Computed values

When alpha-GeTe (+1% uniaxial strain along [11-20]) is calculated with PBEsol (remark: without LO-TO splitting), the ω_max(Γ) is 117 1/cm. In experiments on unstrained GeTe (rhombohedral, R3m), the highest zone-centre phonon is 123 cm⁻¹ (A1 mode, Raman). When Zn2CdTe3 in Cmc2_1, #36 is calculated with MACE-MPA-0 (machine-learned potential) (remark: without LO-TO splitting), the ω_max(Γ) is 166 1/cm. When La5In3 in P6_3/mcm, #193 is calculated with PBE (remark: without LO-TO splitting), the ω_max(Γ) is 116 1/cm. We ran SevenNet-0 (machine-learned potential) on cubic perovskite CsCdF3 in Pm-3m, #221 (+2% biaxial strain in the (001) plane, other dimensions held) (remark: without LO-TO splitting) and found that its ω_max(Γ) is 319 1/cm. When ScGe in Fm-3m, #225 is calculated with PET-MAD-S 1.6 (machine-learned potential) (remark: without LO-TO splitting), the ω_max(Γ) is 259 1/cm. When polar orthorhombic HfO2 in Pca2_1, #29 (-1.6% uniaxial strain along [010]) is calculated with PBEsol (remark: without LO-TO splitting), the ω_max(Γ) is 749 1/cm. Measurements on unstrained HfO2 (P21/c) find a highest zone-centre phonon of 773 cm⁻¹ (Raman scattering). When fluorite-type CoSi2 in Fm-3m is calculated with PET-OMat-S (machine-learned potential) (remark: without LO-TO splitting), the ω_max(Γ) is 342 1/cm. We ran optB86b-vdW on hexagonal-diamond Ge (remark: doubtful: the k-mesh, or the interpolation on it, may be too coarse; without LO-TO splitting) and found that its ω_max(Γ) is 278 1/cm. In experiments on it, the highest zone-centre phonon is 299 cm⁻¹ (4-layer polytype, powder, Raman). When 2H-AlN (-2.4% biaxial strain in the (10-10) plane) is calculated with r2SCAN+D3(BJ) (remark: without LO-TO splitting), the ω_max(Γ) is 776 1/cm. Experimentally, AlN (F-43m) has a highest zone-centre phonon of 646 cm⁻¹ (film, infrared spectroscopic ellipsometry). When Ta3NbCo8 in P3m1 is calculated with PET-OMat-S (machine-learned potential) (remark: without LO-TO splitting), the ω_max(Γ) is 357 1/cm. When hexagonal diamond Sn in P6_3/mmc, #194 is calculated with GFN1-xTB (tight binding) (remark: without LO-TO splitting), the ω_max(Γ) is 224 1/cm. In experiments on Sn (β-Sn, I41/amd), the highest zone-centre phonon is 126.6 cm⁻¹ (Γ5 mode, zero-pressure value of fit to pressure data, Raman spectroscopy). We ran PET-OMAD-S (machine-learned potential) on TiSnS4 in I-4, #82 (remark: without LO-TO splitting) and found that its ω_max(Γ) is 419 1/cm. When a sheet of WSSe (+3% biaxial strain in its plane) is calculated with AM05 (remark: without LO-TO splitting), the ω_max(Γ) is 403 1/cm. When ordered Sn0.1Si0.9 in I-4m2, #119 is calculated with PET-MAD-S 1.6 (machine-learned potential) (remark: without LO-TO splitting), the ω_max(Γ) is 498 1/cm. We ran revPBE on InF3 in Pm-3m (remark: without LO-TO splitting) and found that its ω_max(Γ) is 487 1/cm. We ran PET-MAD-S 1.6 (machine-learned potential) on cassiterite (SnO2) (-1.2% biaxial strain in the (110) plane) (remark: without LO-TO splitting) and found that its ω_max(Γ) is 786 1/cm. Measurements on unstrained SnO2 (rutile (cassiterite), P42/mnm) find a highest zone-centre phonon of 773 cm⁻¹ (Raman). We ran PET-OMat-S (machine-learned potential) on a sheet of MoSTe (remark: without LO-TO splitting) and found that its ω_max(Γ) is 418 1/cm. We ran PBE on cubic perovskite PbTiO3 (at 8 GPa) (remark: without LO-TO splitting) and found that its ω_max(Γ) is 505 1/cm. Measurements on PbTiO3 (tetragonal, P4mm) at ambient pressure find a highest zone-centre phonon of 794 cm⁻¹ (single crystal, A1(LO3) mode, Raman). When InBN2 in R3m, #160 is calculated with PBEsol (remark: without LO-TO splitting), the ω_max(Γ) is 1152 1/cm. We ran PBEsol on HfSiC2 in P6_3mc, #186 (+0.8% biaxial strain in the (0001) plane) (remark: without LO-TO splitting) and found that its ω_max(Γ) is 833 1/cm. We ran PET-OMat-S (machine-learned potential) on ordered InSb0.25P0.75 in P-43m, #215 (remark: without LO-TO splitting) and found that its ω_max(Γ) is 283 1/cm. We ran bond-order (force field) on ordered Cd0.5Zn0.5Te in P3m1, #156 (+1.5% biaxial strain in the (0001) plane) (remark: without LO-TO splitting) and found that its ω_max(Γ) is 221 1/cm. When a sheet of PbSe is calculated with PW91 (remark: without LO-TO splitting), the ω_max(Γ) is 169 1/cm. When GeCSn6 in Cm is calculated with PET-OMat-S (machine-learned potential) (remark: without LO-TO splitting), the ω_max(Γ) is 510 1/cm. When YPb2TaO6 in P4/mmm, #123 is calculated with PBE (remark: without LO-TO splitting), the ω_max(Γ) is 773 1/cm. We ran MACE-MPA-0 (machine-learned potential) on CuAl5 in P-3m1 (-1.5% uniaxial strain along [0001]) (remark: without LO-TO splitting) and found that its ω_max(Γ) is 277 1/cm. We ran MACE-MPA-0 (machine-learned potential) on TiVO4 in Pmc21 (remark: without LO-TO splitting) and found that its ω_max(Γ) is 878 1/cm. When a 2D form of MoS2 (+0.8% biaxial strain in its plane) is calculated with PET-OMAD-S (machine-learned potential) (remark: without LO-TO splitting), the ω_max(Γ) is 458 1/cm. We ran r2SCAN on Y2Ga3N5 in I4/mmm, #139 (on the lattice of Y2Sc3N5) (remark: without LO-TO splitting) and found that its ω_max(Γ) is 727 1/cm. When Ni2PCl in P-4m2, #115 (+3% biaxial strain in the (001) plane, other dimensions held) is calculated with WC (remark: without LO-TO splitting), the ω_max(Γ) is 477 1/cm. When Ga in Cmce, #64 (-1% uniaxial strain along [010]) is calculated with LDA (remark: without LO-TO splitting), the ω_max(Γ) is 243 1/cm. As measured, unstrained Ga (Cmce) has a highest zone-centre phonon of 246 cm⁻¹ (Raman scattering). We ran r2SCAN on hcp Au (remark: without LO-TO splitting) and found that its ω_max(Γ) is 134 1/cm.